Compound, Symmetry, Functional, Remark, Result, measured
gamma-InSe, -, r2SCAN meta-GGA, -, lattice parameter a 4.044 angstrom; cell parameter along the c axis 26.068 angstrom, "a = 4.002, c = 24.961 Å (gamma polytype, rhombohedral, X-ray diffraction)"
Na2MoO4, Fd-3m, B3LYP, "of the electrons alone, at long wavelengths", real part of the refractive index 1.64; optical birefringence 0.000, "refractive index = 1.714 (powder, at 589 nm, grain immersion)"
C15 LaPt₂, -, r2SCAN meta-GGA, -, lattice parameter a 7.817 angstrom, a = 7.774 Å (diffraction)
lorandite (TlAsS₂), -, DFT (PBEsol), -, average volume per atom 25.0 A^3/atom, volume = 25.86 Å³/atom (diffraction)
cubic SnTe, -, AM05, -, elastic tensor component C33 132 GPa; elastic tensor component C44 17.2 GPa; elastic tensor component C66 17.2 GPa, C44 = 11.72 GPa (298 K)
zinc-blende ZnS, -, BLYP, -, longitudinal sound velocity 5.23 km/s; transverse acoustic velocity 2.93 km/s; Debye temperature θD 347 K, "longitudinal speed of sound = 5.398 km/s (295 K, Voigt-Reuss-Hill average of measured elastic constants), transverse speed of sound = 2.776 km/s (295 K, Voigt-Reuss-Hill average of measured elastic constants), Debye temperature = 315 K (cubic, 300 K)"
B2 TiNi, "Pm3̄m, no. 221", OFR2, -, lattice parameter a 2.976 angstrom, "a = 3.01 Å (A2, probably ordered as B2 type)"
olivine-type Cd₂GeO₄, -, r2SCAN meta-GGA, -, ΔHf -1.54 eV per atom, -
spinel CdCr2Se4, Fd-3m, vdW-DF2, -, modulus of elasticity in shear (isotropic) 23.2 GPa; isotropic modulus of elasticity E 61.2 GPa; isotropic Poisson's ratio 0.318; elastic tensor component C11 76.4 GPa; elastic tensor component C12 46.0 GPa; elastic tensor component C13 46.0 GPa, -
B1 LaN, -, PBE0, -, theoretical minimum direct band gap 1.42 eV, -
rock-salt ThC, -, DFT (PBEsol), -, lattice parameter a 5.294 angstrom, a = 5.346 Å (fcc)
face-centered cubic Pd, -, r2SCAN meta-GGA, -, lattice parameter a 3.912 angstrom, a = 3.89 Å (cubic)